Calculated properties

gallium aluminum arsenide GaAl3As4 (space group Cm), Cm chemical order, 46% hetero-pairs by PET-OMAD-S (machine-learned potential) => formation energy -0.40 eV per atom
holmium silver selenide HoAgSe2 (space group I41/amd) by DFT (PBEsol) => net magnetic moment 0.96 μB per atom
L12 ScGa3 by DFT (PBE) => volume 17.6 Å³ per atom [measured: volume 17.17 Å³/atom (diffraction)]
SnGe3 (space group R3m), -1% uniaxial strain along [0001] by DFT (PBEsol) => mean transverse strain 0.202 %
Ti-W compound TiW (space group Pm-3m), under uniaxial strain of -2.4% in the [111] direction by RPBE => volume 16.3 Å³ per atom
S2 Se1 Te1 Zn4 (space group P3m1) by PET-OMat-S (machine-learned potential) (remark: without LO-TO splitting) => highest zone-center phonon frequency 311 cm⁻¹
Ti3V2Ge3 (space group P63/mcm) by MACE-MPA-0 (machine-learned potential) => lowest optical phonon at the zone centre (negative if imaginary) 96.87 cm⁻¹
hafnium titanium nitride HfTi7N8 (space group P2/m) by revPBE (remark: doubtful: it includes the strain energy of another functional's geometry) => formation energy -1.55 eV per atom
lithium rhenium oxide Li4ReO4 (space group I4/m) by CHGNet 0.3.0 (machine-learned potential) (remark: doubtful: it relaxed to a cell whose proportions differ from the given one's by over 8%) => lowest optical phonon at the zone centre (negative if imaginary) -29.40 cm⁻¹
Rh-Al compound RhAl3 (space group Pm-3m) by DFT-LDA => volume 13.9 Å³ per atom
Pb1 S1 Se1 Sn1 (space group R3m), [1-100]–[0001] shear strain: +2.25% by DFT (PBE) => mean distance to the nearest neighbour 2.908 Å, shortest distance from S to its first shell of neighbours 2.887 Å, longest distance from S to its first shell of neighbours 3.088 Å
S1 Se3 Zr2 (space group P3m1) by GFN1-xTB (tight binding) (remark: doubtful: it relaxed to a cell whose proportions differ from the given one's by over 8%) => elastic constant C33 68.74 GPa, elastic constant C44 4.49 GPa, Poisson's ratio (Hill average) 0.361
ScGaO3 (space group Pnma) by MACE-MPA-0 (machine-learned potential) => volume 10.4 Å³ per atom
platinum ruthenium nickel silicide PtRuNi2Si4 (space group Pm), biaxially strained by +1.6% in the (001) plane by DFT (PBE) => lattice constant a 5.540 Å, lattice constant b 3.241 Å, lattice constant c 6.094 Å, density 7.982 g/cm³, mean distance to the nearest neighbour 2.369 Å, shortest distance from Ni to its first shell of neighbours 2.320 Å
antimony (space group P63/mmc) by DFT (PBE) => mean Fermi velocity 10.11 10⁵ m/s, shear modulus (Hill average) 18.40 GPa, Young's modulus (Hill average) 49.21 GPa, energy relative to the R-3m structure 152.3 meV/atom [measured: Sb (R-3m): Young's modulus 75.8 GPa; Sb (trigonal, R-3m): shear modulus 20 GPa]
gallium selenide, 2D form, in-plane ε_xx = ε_yy = +2.25% by r2SCAN meta-GGA => energy relative to the unstrained cell 8.873 meV/atom, mean in-plane stress, positive in tension 2.064 N/m
aluminum gallium copper sulfide AlGaCuS4, 2D form by WC => density of states within about 0.2 eV of the Fermi level 0.342 states/eV per atom
iron nickel carbide Fe9Ni3C5 (space group P-62m) by DFT (PBE) => volume 9.1 Å³ per atom
copper chromium telluride CuCrTe2 (space group P-3m1) by AM05 => net magnetic moment 0.78 μB per atom
C2 N3 Ta3 Zr2 (space group I4mm) by r2SCAN meta-GGA (remark: doubtful: it includes the strain energy of another functional's geometry) => formation energy -1.17 eV per atom
Cd3PbS3Se (space group P3m1), on the lattice of Cd3HgS3Se by DFT (PBEsol) => hole mass (harmonic mean over directions) 0.964 m_e
thorium aluminum hydride Th2AlH4 (space group I4/mcm) by DFT (PBEsol) => bulk modulus 105 GPa
V-Al compound VAl2 (space group I4/mmm) by DFT (PBE) (remark: not the ground state) => net magnetic moment 0.22 μB per atom
cobalt chloride, 2D form, uniaxial strain ε_yy = +2%, y in-plane and ⊥ shortest lattice vector by HSEsol => ionization potential 8.16 eV
molybdenum diselenide, 2D form by DFT (PBE) => electron affinity 3.86 eV
K2NiF4-type Sr2MoO4, biaxially strained by +1.5% in the (001) plane by PET-OMAD-S (machine-learned potential) => energy relative to the unstrained cell 5.451 meV/atom, mean in-plane stress, positive in tension 4.017 GPa
zinc-blende AlAs (space group F-43m), -0.75% uniaxial strain along [111] by DFT (PBEsol) => hole mass (harmonic mean over directions) 0.233 m_e, energy relative to the unstrained cell 0.520 meV/atom, uniaxial stress, positive in tension -0.935 GPa
Cs1 Li1 O4 Te1 (space group I-4) by DFT (PBE) => bulk modulus 23 GPa
C1 Hf3 N3 W1 (space group P4mm) by DFT (PBE) => volume 11.5 Å³ per atom
InN (space group F-43m), -4.5% biaxial strain in the (001) plane, other dimensions held by HSEsol => calculated smallest direct gap 0.594 eV [measured: unstrained InN (zincblende, F-43m): band gap 0.61 eV (direct)]
YN (space group Fm-3m), on the lattice of ScN by r2SCAN meta-GGA (remark: doubtful: the gap is so narrow that the bands may be crossed or inverted) => calculated smallest direct gap 0.066 eV
tungsten molybdenum oxide W3MoO12 (space group P4mm) by HSE06@PBE => calculated smallest direct gap 1.812 eV